Simulation summary

1. C15 HoRh$_{2}$: r2SCANh E$_{form}$ -0.87 eV/atom
2. trigonal calcium iodide [P-3m1]: LAK a-axis lattice constant 4.548 Å, lattice constant c 7.064 Å; vs experiment: a = 4.49, c = 6.97 Å (CdI2 type (C6))
3. rhombohedral dicalcium nitride [R-3m]: rev-vdW-DF2 bulk elastic modulus 37 GPa; vs experiment: bulk modulus = 45 GPa (synchrotron powder XRD in a diamond-anvil cell at room temperature)
4. monoclinic RbBa$_{2}$P$_{5}$O$_{15}$ [Pc], geometry optimized with r2SCAN: G₀W₀@r2SCAN calculated direct band gap 8.81 eV
5. cubic MnGa$_{4}$ [Im-3m]: AM05 (remark: in its own antiferromagnetic order) magnetic moment 0.00 Bohr magnetons per atom
6. fluorite-type cobalt disilicide: r2SCAN+rVV10 atomic volume 12.4 A^3/atom; vs experiment: volume = 12.87 Å³/atom (diffraction)
7. Sc5Sn3 [P63/mcm]: DFT-PBEsol atomic volume 22.7 A^3/atom; vs experiment: volume = 22.85 Å³/atom (diffraction)
8. ilmenite iron(II) titanate [R-3]: B3LYP G$_{iso}$ 63.7 GPa, isotropic Young's modulus 169 GPa, polycrystalline Poisson's ratio ν 0.328
9. hexagonal La$_{3}$CuGeSe$_{7}$ [P6$_{3}$]: PBE0 calculated direct band gap 2.97 eV; vs experiment: band gap = 2.0 eV (hexagonal, approximate value)
10. rhombohedral LiBaB$_{9}$O$_{15}$ [R-3c]: LAK atomic volume 11.5 A^3/atom; vs experiment: volume = 11.37 Å³/atom (293 K, diffraction)
11. gillespite (BaFeSi$_{4}$O$_{10}$): r2SCAN+D4 E$_{form}$ -2.92 eV/atom
12. calcite-type magnesium carbonate: PBE0 (remark: of the electrons alone, at long wavelengths) index of refraction 1.61, double refraction 0.170; vs experiment: refractive index = 1.65 (magnesite, orientation-averaged, visible, relative to air), size of the birefringence = 0.191 (magnesite, at 589 nm)
13. ZrSnS3 [Pnma]: optB88-vdW atomic volume 24.2 A^3/atom; vs experiment: volume = 23.63 Å³/atom (295 K, diffraction)
14. orthorhombic zirconium triiodide [Pmmn]: r2SCAN+rVV10 atomic volume 38.4 A^3/atom; vs experiment: ZrI3 (P63/mcm): volume = 37.78 Å³/atom (diffraction)
15. Gd3Ga5O12 [Ia-3d]: rev-vdW-DF2 atomic volume 12.0 A^3/atom; vs experiment: volume = 11.87 Å³/atom (diffraction)
16. thio-LISICON Li$_{4}$GeS$_{4}$: BLYP a-axis lattice constant 14.213 Å, b 7.903 Å, lattice constant c 6.375 Å; vs experiment: a = 14.034, b = 7.755, c = 6.15 Å (diffraction, on the paper's own axes)
17. tetragonal platinum(II) sulfide: B3LYP calculated band gap E$_{g}$ 1.91 eV; vs experiment: optical gap = 0.8 eV (298 K)
18. Sr2ZnSn2OS6 [P-421m]: vdW-DF2 E$_{form}$ -1.36 eV/atom
19. KTP-type rubidium titanyl arsenate: r2SCAN+rVV10 calculated band gap E$_{g}$ 3.59 eV
20. delafossite copper indium oxide: rev-vdW-DF2 (remark: without LO-TO splitting) highest optical phonon frequency at Γ 640 cm-1; vs experiment: highest zone-centre phonon = 678 cm⁻¹ (3-layer polytype, powder, Raman)
21. monoclinic SrHI$_{3}$O$_{9}$ [P2$_{1}$/c]: B3LYP E$_{form}$ -0.78 eV/atom
22. trigonal Co$_{4}$Nb$_{2}$O$_{9}$ [P-3c1]: r2SCAN0 E$_{form}$ -2.38 eV/atom
23. chalcopyrite CuGaSe2 [I-42d]: DFT (LDA) G$_{iso}$ 33.4 GPa, isotropic Young's modulus 87.7 GPa, polycrystalline Poisson's ratio ν 0.312, elastic constant C$_{11}$ 106 GPa, elastic constant C$_{12}$ 64.2 GPa, elastic constant C$_{13}$ 64.0 GPa
24. LiEuPSe4 [Ama2]: LAK atomic volume 27.1 A^3/atom
25. CsCl-type HoRh: revPBE atomic volume 20.2 A^3/atom; vs experiment: volume = 19.44 Å³/atom (diffraction)
26. monoclinic Na$_{2}$CdGe$_{2}$Se$_{6}$ [Cc]: RPBE (remark: it relaxed far from the starting structure) atomic volume 33.5 A^3/atom; vs experiment: volume = 27.11 Å³/atom (296 K, diffraction)
27. Heusler Co$_{2}$FeGe [Fm-3m]: PET-OMATPES (a learned potential that was trained on r2SCAN), at its own relaxed structure and not DFT's E$_{form}$ -0.23 eV/atom; vs experiment: formation enthalpy = -46 kJ/mol (give or take 0.022, at 298 K, by direct synthesis calorimetry)
28. fergusonite samarium niobate: DFT-HSE06 (remark: of the electrons alone, at long wavelengths) index of refraction 2.05, double refraction 0.0996
29. tetragonal Cu$_{3}$SbSe$_{4}$ [I-42m]: BLYP G$_{iso}$ 19.1 GPa, isotropic Young's modulus 50.5 GPa, polycrystalline Poisson's ratio ν 0.324, elastic constant C$_{11}$ 65.7 GPa, elastic constant C$_{12}$ 39.2 GPa, elastic constant C$_{13}$ 39.1 GPa; vs experiment: shear modulus = 19 GPa (298 K), Young's modulus = 53 GPa (298 K), Poisson's ratio = 0.3 (polycrystal, 96.6% dense, 295 K, from measured sound velocities)
30. UAs2 [P4/nmm]: PET-OMat (a learned potential that was trained on PBE), at its own relaxed structure and not DFT's E$_{form}$ -0.66 eV/atom; vs experiment: formation enthalpy = -252 kJ/mol, or -0.8706 eV/atom (298 K)
31. cobalt triphosphide skutterudite: LAK a-axis lattice constant 7.777 Å; vs experiment: a = 7.707 Å (skutterudite, 298 K)
32. tetragonal Sr$_{3}$Cu$_{2}$Sc$_{2}$O$_{5}$S$_{2}$ [I4/mmm]: BLYP E$_{form}$ -2.51 eV/atom